crystal, symmetry, functional, result, measured
Ag3IBr2, Imm2, HSE06, calculated smallest valence-to-conduction band separation at the same k-point 2.37 eV; calculated E_gap with SO coupling 2.21 eV; calculated smallest direct gap including spin–orbit coupling (SOC) 2.21 eV, -
monoclinic BiMnO3 (bismuth manganese trioxide), Cc, HSE06, calculated smallest valence-to-conduction band separation at the same k-point 0.56 eV, "BiMnO3 (monoclinic distorted perovskite, C2/c): band gap = 0.9 eV (powder, soft X-ray emission and absorption)"
orthorhombic CsPuTaO6, Imma, HSE06, calculated smallest valence-to-conduction band separation at the same k-point 2.46 eV, -
Ca2SiO3(OH)2, Pbca, HSE06, calculated smallest valence-to-conduction band separation at the same k-point 6.50 eV; calculated E_gap with SO coupling 6.50 eV, -
triclinic KNa2MnCl6, P1, HSE06, calculated smallest valence-to-conduction band separation at the same k-point 1.83 eV, -
monoclinic Rb2La2TiS6, C2/m, HSE06, calculated smallest valence-to-conduction band separation at the same k-point 2.64 eV; calculated E_gap with SO coupling 2.51 eV, -
tetragonal RhTaO4, I4_1md, HSE06, calculated smallest valence-to-conduction band separation at the same k-point 2.77 eV; calculated E_gap with SO coupling 2.73 eV; calculated smallest direct gap including spin–orbit coupling (SOC) 2.75 eV, -
K2Pb2Te2Se, C2/m, r²SCAN+rVV10, calculated smallest valence-to-conduction band separation at the same k-point 1.19 eV; calculated E_gap with SO coupling 0.44 eV, -
TlMnP3O9, Pnma, HSE06, calculated smallest valence-to-conduction band separation at the same k-point 5.25 eV; calculated E_gap with SO coupling 4.97 eV, -
rhombohedral KNaGa2Cl8, R-3, HSE06, calculated smallest valence-to-conduction band separation at the same k-point 6.05 eV; calculated E_gap with SO coupling 6.02 eV, -
monoclinic Na6Ge2Se7, C2/c, r²SCAN+rVV10, calculated smallest valence-to-conduction band separation at the same k-point 2.16 eV, -
rhombohedral NaCeBe2H8, R-3, r2SCAN, calculated smallest valence-to-conduction band separation at the same k-point 0.93 eV, -